{"formula": "NaLaZr2O6", "sg": "Cmmm", "xc": "GGA-PBE", "remark": "doubtful", "hole mass (harmonic mean over directions) [m_e]": 1.589}
{"formula": "Na2GeO3", "sg": "Cmc21", "case": "at 20 GPa", "xc": "mBJ", "remark": "doubtful", "hole mass (harmonic mean over directions) [m_e]": 1.957}
{"formula": "HfSi5N8", "sg": "Pm", "xc": "SCAN", "hole mass (harmonic mean over directions) [m_e]": 1.196}
{"formula": "GaAl3N4", "sg": "P3m1", "case": "(0001) biaxial strain, ε = +1.5%", "xc": "PW91", "hole mass (harmonic mean over directions) [m_e]": 0.604, "energy relative to the unstrained cell [meV/atom]": 6.313, "mean in-plane stress, positive in tension [GPa]": 5.987}
{"formula": "InGaAlN3", "sg": "Imm2", "case": "(001) biaxial strain, ε = +1.2%", "xc": "GGA-PBE", "hole mass (harmonic mean over directions) [m_e]": 0.337, "energy relative to the unstrained cell [meV/atom]": 2.301, "mean in-plane stress, positive in tension [GPa]": 2.380}
{"formula": "2H-AlP", "case": "(11-20) biaxial strain, ε = -1.2%", "xc": "WC", "hole mass (harmonic mean over directions) [m_e]": 0.498, "energy relative to the unstrained cell [meV/atom]": 3.111, "mean in-plane stress, positive in tension [GPa]": -2.010}
{"formula": "Ba2LaTaO6", "sg": "R-3", "case": "+4.5% biaxial strain in the (0001) plane", "xc": "PW91", "remark": "doubtful", "hole mass (harmonic mean over directions) [m_e]": 2.705}
{"formula": "InAl3P2As2", "sg": "P3m1", "case": "on the lattice of GaAl3P2As2", "xc": "optB88-vdW", "hole mass (harmonic mean over directions) [m_e]": 0.272}
{"formula": "ScAlBN3", "sg": "P3m1", "xc": "r2SCAN+rVV10", "remark": "doubtful", "hole mass (harmonic mean over directions) [m_e]": 0.693}
{"formula": "γ-Zn3P2O8", "xc": "LDA", "hole mass (harmonic mean over directions) [m_e]": 1.957}
{"formula": "WMoS2Se2", "sg": "P-6m2", "xc": "PBE+D3(BJ)", "hole mass (harmonic mean over directions) [m_e]": 0.760}
{"formula": "Zr2GeO6", "sg": "P-3m1", "xc": "GGA-PBEsol", "hole mass (harmonic mean over directions) [m_e]": 0.981}
{"formula": "PbMgSeTe", "sg": "P3m1", "case": "at 4.5 GPa", "xc": "WC", "hole mass (harmonic mean over directions) [m_e]": 0.388}
{"formula": "MgZnSn2O6", "sg": "R3", "xc": "GGA-PBEsol", "hole mass (harmonic mean over directions) [m_e]": 2.020}
{"formula": "defect chalcopyrite HgGa2S4", "case": "under uniaxial strain of +2% in the [001] direction", "xc": "PBE+D3(BJ)", "hole mass (harmonic mean over directions) [m_e]": 0.402}
{"formula": "RbOH", "sg": "Cmcm", "case": "shear strain of +3% between the [010] and [001] directions", "xc": "GGA-PBE", "remark": "doubtful", "hole mass (harmonic mean over directions) [m_e]": 2.081}
{"formula": "Rb3K3Au2O2", "sg": "P-4m2", "xc": "GGA-PBE", "remark": "doubtful: the gap is so narrow that the bands may be inverted", "hole mass (harmonic mean over directions) [m_e]": 1.069}
{"formula": "HfZr3S8", "sg": "P-43m", "xc": "r2SCAN+rVV10", "remark": "doubtful", "hole mass (harmonic mean over directions) [m_e]": 0.889}
{"formula": "trigonal LiNbO3", "case": "under uniaxial strain of -3% in the [11-20] direction", "xc": "GGA-PBEsol", "hole mass (harmonic mean over directions) [m_e]": 1.797, "energy relative to the unstrained cell [meV/atom]": 5.244, "uniaxial stress, positive in tension [GPa]": -5.202}
{"formula": "2H-WSe2", "xc": "PBE+D3(BJ)", "hole mass (harmonic mean over directions) [m_e]": 0.836, "measured": "WSe2 (monolayer, P63/mmc): hole mass = 0.45 m_e (monolayer, temperature dependence of Shubnikov-de Haas oscillation amplitude)"}
{"formula": "Zn5S3SeTe", "sg": "Imm2", "case": "(001) biaxial strain, ε = -1%", "xc": "WC", "remark": "doubtful", "hole mass (harmonic mean over directions) [m_e]": 0.460}
{"formula": "wolframite-type NiWO4", "case": "under uniaxial strain of +1.5% in the [001] direction", "xc": "r²SCAN", "remark": "doubtful", "hole mass (harmonic mean over directions) [m_e]": 1.571}
{"formula": "Sn3Zr2TiO9", "sg": "Amm2", "xc": "GGA-PBEsol", "hole mass (harmonic mean over directions) [m_e]": 0.514}
{"formula": "α-BiFeO3", "case": "P = 5 GPa", "xc": "GGA-PBE", "hole mass (harmonic mean over directions) [m_e]": 3.322, "largest spin moment on one atom [μB]": 3.661, "measured": "BiFeO3 (R3c) at ambient pressure: ordered moment = 3.8 μB (for Fe, approximate)"}